In experiments on NpNi2 (Fd-3m), the saturation moment per atom is 0.4 μB. According to r2SCAN, NpNi2 (space group Fd-3m) has a largest atomic moment of 3.41 μB, a magnetisation of 0.00 T, a size of the spin polarisation at Fermi level of 0.00 % and a lead of parallel spins over the best other order of -59 meV per magnetic atom.

At the r2SCAN level, MnIn$_8$V$_7$O$_{32}$ (space group Fmm2) shows a formation energy of -2.20 eV per atom.

According to an estimate of Ce³⁺'s light (PBEsol ΔSCF and a learned potential's force constants, scaled to measurement), GdLuI6 (space group R3) has an estimated energy of Ce³⁺'s 5d-4f emission of 3.06 eV.

At the r2SCAN level, a (10$\bar{1}$4)-oriented ScZrC$_2$ surface (space group R$\bar{3}$m) (remark: on (10−14), O next to Sc, H to C) shows an energy of H2O's fragments side by side in r2SCAN of -1.08 eV.